compound & space group & system & theory & remark & result & experiment \\
\hline
tetragonal Ag2InBS4 & I-4 & - & DFT (r2SCAN) & - & crystallographic density Dx 4.82 g/cm3; formation energy with respect to competing phases 23 meV per atom; atomisation energy per atom 3.72 eV per atom & - \\
body-centered cubic Ta & - & - & the bands' velocities (r2SCAN, with PBEsol's spin-orbit correction) & - & Drude plasma frequency from r2SCAN, SOC-corrected where applicable 8.69 eV & - \\
Nd14Bi6O15 & P-4m2 & - & r2SCAN, for the best-conducting or the mean polarisation & - & energy ħω_pl of the lowest plasma resonance (highest-conductivity or mean polarisation) 2.08 eV & - \\
orthorhombic Zr2Ta2O9 & Amm2 & temperature: 300, mass of: Zr, mass: 178.5 & Boltzmann equation in the hybrid HSE06, with Zr's mass set to 178.5 & - & κC/(κP + κC) at room temperature (phonon BTE, HSE06, mass substitution on one element) 6.42 %; four-phonon scattering fraction for heat-carrying phonons at room temperature (BTE, HSE06, one element's mass changed) 9.5 %; phonon mean free path at 50% cumulative lattice thermal conductivity at room temperature (BTE, HSE06, one element's mass changed) 16.4 nm; κL along a at room temperature (HSE06 BTE, one element's mass changed) 3.80 W m⁻¹ K⁻¹; b-axis lattice thermal conductivity κ_lat at room temperature with mass substitution on one element (HSE06, phonon BTE) 12.29 W m⁻¹ K⁻¹; HSE06 phonon thermal conductivity in the c direction at room temperature from the Boltzmann transport equation with the mass of one atomic species changed 9.67 W m⁻¹ K⁻¹ & - \\
monoclinic PbSc2Se4 & P2/m & - & hybrid DFT (HSE06) & - & calculated Eg^dir 2.03 eV; crystallographic density Dx 5.42 g/cm3 & PbSc2Se4 (orthorhombic): density 5.9808 g/cm³ (calculated from X-ray cell) \\
DyRhGa5 & P4/mmm & - & DFT (r2SCAN) & - & shear modulus 53 GPa; Young modulus 134 GPa & - \\
tetragonal CuZnAuSiTe4 & I-4 & temperature: 600, bands: hse06, carriers: holes, doping: 19 & strained cells' levels (r2SCAN, without spin-orbit coupling) & - & deformation potential constant for holes 2.3 eV & - \\
triclinic LaNiO2(O2) & P-1 & - & r2SCAN+U & - & shear modulus 45 GPa; Young modulus 119 GPa & - \\
triclinic Na2Zn4W4SiO16F6 & P-1 & - & r2SCANh & - & calculated Eg^dir 4.52 eV; calculated band gap including spin-orbit coupling 4.39 eV; crystallographic density Dx 6.43 g/cm3; formation energy with respect to competing phases 33 meV per atom & - \\
B2 TaMo & - & spin-orbit: if heavy & Ziman's formula (on r2SCAN's electron-phonon coupling, with PBEsol's spin-orbit correction) & - & d ln ρe-ph/dT at room temperature (r2SCAN, SOC-corrected where applicable) 0.370 % per K & - \\
BaMg6Si2As2 & I4/mmm & - & DFT (r2SCAN) & - & net magnetic moment μ 0.00 μB/atom & - \\
tetragonal LiAgAl2S4 & I-4 & (101) slab & r2SCAN+rVV10 & - & E_surf 0.73 J/m2 & - \\
monoclinic ZrMo2O8 & C2/m & - & r2SCAN+rVV10 & relaxed again to a c axis 8% shorter than its try's & lowest zone-center optical phonon frequency 81 cm^-1 & - \\
cubic Sn4GeSi3 & P-43m & (100) slab & DFT (r2SCAN) & - & E_surf 0.91 J/m2 & - \\
triclinic Cu3V4WO16 & P-1 & temperature: 300 & Boltzmann equation in r2SCAN & without scattering by spins & BTE-calculated mean phonon thermal conductivity κph at room temperature using the r²SCAN functional 2.63 W m⁻¹ K⁻¹; smallest eigenvalue of the κL tensor at room temperature (r2SCAN-BTE) 1.79 W m⁻¹ K⁻¹; κph anisotropy ratio (max/min, 300 K, r2SCAN-BTE) 2.18 & - \\
rhombohedral CsTl3Sn4S6 & R3 & - & r2SCAN+rVV10 & - & net magnetic moment μ 0.00 μB/atom & - \\
orthorhombic BeAl2Se4 & Pmn21 & - & DD-r2SCANH with spin-orbit coupling & - & calculated VBM–CBM gap 3.97 eV & - \\
rhombohedral CaSn(BO3)2 & R-3 & - & DFT (r2SCAN) & - & volume 11.0 Å3/atom & volume 10.96 Å³/atom (diffraction) \\
tetragonal SiS2 & P42/nmc & - & hybrid DFT (HSE06) & - & calculated Eg^dir 3.01 eV; crystallographic density Dx 1.63 g/cm3; formation energy with respect to competing phases 44 meV per atom & SiS2 (orthorhombic, Ibam): density 2.02 g/cm³ \\
monoclinic HgCd3Sb3As2P3 & P21 & - & hybrid DFT (HSE06) & - & calculated Eg^dir 1.35 eV; crystallographic density Dx 5.46 g/cm3; formation energy with respect to competing phases 49 meV per atom & - \\
monoclinic Se2S & P21/c & - & hybrid DFT (HSE06) & - & calculated Eg^dir 2.36 eV & - \\
orthorhombic YZr2Co2NiSb3 & Imm2 & - & DFT (r2SCAN) & - & shear modulus 76 GPa; Young modulus 190 GPa & - \\
monoclinic Hf3SnO8 & P2 & - & DFT (r2SCAN) & - & formation enthalpy -3.29 eV per atom & - \\
rhombohedral ScTiN2 & R-3m & - & DFT (r2SCAN) & - & K0 254 GPa & - \\